Simulation summary

Ge2N2O (Imm2), +1.6% biaxial strain in the (001) plane | GGA-PBEsol | ΔE vs. the undeformed cell 4.522 meV per atom | direction-averaged in-plane stress σ_ip (positive for tension) 3.279 GPa
Ga2Al3As3Sb2 (No. 44), +1.5% equibiaxial strain in (001) | HSE06 | cell volume per atom 25.8 A^3/atom
Mg4IrCu (I422), at 5 GPa | vdW-DF3-opt2 | cell volume per atom 16.9 A^3/atom
CuAl3 (No. 221) | GGA-PBEsol | intrinsic resistivity at 300 K 4.9 micro-ohm cm
Cr8Al3C (No. 89) | PET-OMat-S (machine-learned potential) | bulk modulus 164 GPa
MnSi4 (No. 229) | PBEsol+SOC | D(E) averaged from about 0.2 eV below to about 0.2 eV above E_F 0.707 states/eV per atom | largest local spin magnetic moment μ_spin 0.878 μ_B | magnitude of the largest atomic orbital magnetic moment 0.012 μ_B
Sr2SiGeO6 (P21) | GGA-PBEsol | CBM effective mass 0.43 mₑ
W2AlSi3 (No. 99) | mBEEF | formation energy per atom -0.22 eV atom⁻¹
GaAlB2N4 (No. 38), -1.6% equibiaxial strain in (001) | OFR2 | ΔE vs. the undeformed cell 6.808 meV per atom | direction-averaged in-plane stress σ_ip (positive for tension) -8.005 GPa
Mn2GaBi3 (P-4m2) | GGA-PBEsol | shear sound speed (polycrystalline) 1.617 km s⁻¹ | Θ_D (elastic) 193.4 K
Cs2PdF6 (No. 164), under 5 GPa | HSE06 | calculated energy gap 4.32 eV
SiSSe (C2/m), -4.5% biaxial strain in the (001) plane | SevenNet-0+D3(BJ) (machine-learned potential) | ΔE vs. the undeformed cell 18.29 meV per atom | direction-averaged in-plane stress σ_ip (positive for tension) -2.852 GPa
YNbO4 (No. 216) | HSE06 | formation energy per atom -3.09 eV atom⁻¹
InGa2AlP4 (No. 121) | PET-MAD-S 1.6 (machine-learned potential) | cell volume per atom 21.6 A^3/atom
SrLaCo2N2 (P-4m2), on the lattice of SrLaRh2N2 | vdW-DF-cx | D(E) averaged from about 0.2 eV below to about 0.2 eV above E_F 0.890 states/eV per atom | spin polarization around the Fermi energy -31.81 % | largest local spin magnetic moment μ_spin 0.516 μ_B
half-Heusler ScAuSn, -1% [001] uniaxial strain | PET-OMat-S (machine-learned potential) | ΔE vs. the undeformed cell 0.516 meV per atom | uniaxial stress (+ tensile, − compressive) -0.728 GPa
Zr2Au (No. 12) | r²SCAN | cell volume per atom 21.0 A^3/atom [experiment: Zr2Au (I4/mmm): volume 20.52 Å³/atom (diffraction)]
TeAsCl (No. 186) | r2SCAN+D3(BJ) (remark: without LO-TO splitting) | highest phonon wavenumber at q = 0 (without LO–TO splitting) 263 cm^-1
Lu4HfZrN6 (No. 12) | GGA-PBEsol | cell volume per atom 12.4 A^3/atom
ordered CdSe0.625Te0.375 (No. 156) | HSE06 | calculated direct band gap 0.942 eV
Cd5OSe4 (I-4m2) | r2SCAN+D3(BJ) | CBM effective mass 0.09 mₑ
YZnPtGe2 (No. 22) | GGA-PBEsol | D(E) averaged from about 0.4 eV below to about 0.4 eV above E_F 0.209 states/eV per atom | largest normal-mode wavenumber at the simulation cell's Brillouin-zone center 288.6 cm^-1
LaGaSiN (No. 129) | optB88-vdW | D(E) averaged from about 0.2 eV below to about 0.2 eV above E_F 0.410 states/eV per atom
Ni5Cd (No. 123) | r²SCAN | density 9.415 g cm⁻³ | mean NN distance 2.464 Å | a 2.628 Å | c-axis length 10.37 Å | average distance from the Ni site to its 12 nearest neighbors 2.543 Å
Ga2AlAs3 (P31m) | PET-OMat-S (machine-learned potential) (remark: without LO-TO splitting) | highest phonon wavenumber at q = 0 (without LO–TO splitting) 343 cm^-1
Cs2OsO2F4 (C2/m), -2.4% uniaxial strain along [001] | r²SCAN | ΔE vs. the undeformed cell 0.830 meV per atom | uniaxial stress (+ tensile, − compressive) -0.600 GPa
Mg9InSi2 (P4/mmm) | r²SCAN | cell volume per atom 20.0 A^3/atom
Cu2ZnGeS3Te (No. 8), +3% shear, axes [001] and [010] | r²SCAN | ΔE vs. the undeformed cell 2.204 meV per atom | τ_shear 1.152 GPa
V2PdN (No. 160) | PET-OMAD-S (machine-learned potential) | cell volume per atom 11.3 A^3/atom
Tl2H2I3Br (No. 42), +1% biaxial strain in (001), no Poisson relaxation | LDA | ΔE vs. the undeformed cell 0.661 meV per atom | direction-averaged in-plane stress σ_ip (positive for tension) 0.454 GPa
Ge5SSe2Te2 (No. 160) | r²SCAN | cell volume per atom 24.8 A^3/atom
CdLa2N2 (No. 139) | r²SCAN | formation energy per atom -1.09 eV atom⁻¹